DFT results

Crystal & Symmetry & Case & observed & Functional & Remark & Result \\
\hline
NiPdTi$_{2}$Si$_{4}$ & No. 6 & under 4.5 GPa & - & r²SCAN & - & computed E$_{g}$ 0.00 eV \\
VTi$_{2}$ZrO$_{8}$ & No. 35 & - & - & PBE & - & E$_{f}$ -2.92 eV/atom \\
WVS4 & P-3m1 & - & - & PBE+D3(BJ) & - & net spin moment 0.13 μB per atom \\
NiHfSi$_{4}$ & No. 13 & - & - & PBEsol & - & V/N 14.6 Å³/atom \\
Hf3VCN3 & Amm2 & +4.5% shear strain between [010] and [001] & - & LAK & - & density of states within about 0.2 eV of the Fermi energy 0.278 states/eV per atom; spin polarization ratio near the Fermi energy 19.40 %; maximum local spin moment 1.920 μB \\
CoPt2Ni & Cmmm & - & - & PBEsol & not the ground state & net spin moment 0.00 μB per atom \\
V$_{3}$MnLi$_{2}$O$_{8}$ & No. 160 & under 4 GPa & - & PW91 & - & net spin moment 0.57 μB per atom \\
nevskite (BiSe) & - & -2.4% isotropic strain within the (0001) plane & unstrained BiSe (Fm-3m): volume 26.87 Å³/atom (diffraction) & GFN1-xTB (tight binding) & - & V/N 26.3 Å³/atom \\
Fe2Co3Ag3 & P4mm & - & - & PET-OMat-S (machine-learned potential) & - & B$_{0}$ 122 GPa \\
Mo2SSe3 & P-3m1 & +1.5% biaxial strain in the (0001) plane & - & SevenNet-l3i5+D3(BJ) (machine-learned potential) & - & energy difference ΔE with respect to the unstrained lattice 5.597 meV per atom; avg. in-plane stress (+ = tension) 2.988 GPa \\
Al2AsP & P-4m2 & - & - & PBE & - & V/N 22.1 Å³/atom \\
ordered Ge$_{1.5}$Si$_{1.5}$N$_{4}$ & No. 6 & -3% uniaxial deformation along [001] & - & PBE0@PBE & - & computed E$_{g}$ 5.59 eV \\
ordered AlAs$_{0.5}$Sb$_{0.5}$ & No. 156 & +1.5% uniaxial deformation along [1$\bar{1}$00] & - & PBE0 & - & computed E$_{g}$ (direct) 1.335 eV \\
VWO$_{4}$ & No. 119 & initial structure: F$_{222}$ & - & PBE+U & doubtful: it includes the strain energy of another functional's geometry & energy relative to the I$\bar{4}$m2 phase 0.14 meV per atom \\
hexagonal CrSi$_{2}$ & - & - & volume 12.02 Å³/atom (diffraction) & r²SCAN & - & V/N 11.6 Å³/atom \\
Sc$_{2}$GeSiO$_{7}$ & No. 8 & - & - & r²SCAN & - & unit-cell parameter a 6.536 angstrom; b-axis lattice constant 8.624 angstrom; c-axis length 4.816 angstrom; density 3.794 g/cc; average nearest-neighbor distance ⟨d$_{NN}$⟩ 1.749 angstrom; lattice angle β of the conventional cell 102.6 degrees \\
ordered Cd$_{0.5}$Hg$_{0.5}$S & No. 156 & - & - & PBEsol & doubtful: the gap is so narrow that the bands may be crossed or inverted & computed E$_{g}$ (direct) 0.076 eV \\
YBi2O4Cl & P4/mmm & - & - & PBE & - & B$_{0}$ 67 GPa \\
CuBiTe2 & P3m1 & - & - & SevenNet-l3i5 (machine-learned potential) & without LO-TO splitting & ω$_{max}$(Γ) 176 cm⁻¹ \\
WCa$_{2}$TeO$_{8}$ & No. 82 & - & - & LAK & - & CBM effective mass 1.12 mₑ \\
V$_{2}$Ti$_{2}$CN & No. 12 & - & - & r²SCAN & - & density of states within about 0.4 eV of the Fermi energy 0.599 states/eV per atom \\
Ca$_{2}$AsH & No. 187 & under 6 GPa & - & r²SCAN & - & V/N 25.1 Å³/atom \\
Sb$_{2}$Te$_{3}$ & No. 62 & +1.2% uniaxial deformation along [001] & unstrained Sb2Te3 (R-3m): density 6.57 g/cm³ & PBE+D3(BJ) & - & unit-cell parameter a 12.41 angstrom; b-axis lattice constant 4.204 angstrom; c-axis length 12.16 angstrom; density 6.555 g/cc; average nearest-neighbor distance ⟨d$_{NN}$⟩ 2.909 angstrom; shortest Te nearest-neighbour distance 2.852 angstrom \\
SrGe$_{2}$O$_{5}$ & No. 2 & - & - & PBEsol & - & V/N 12.0 Å³/atom \\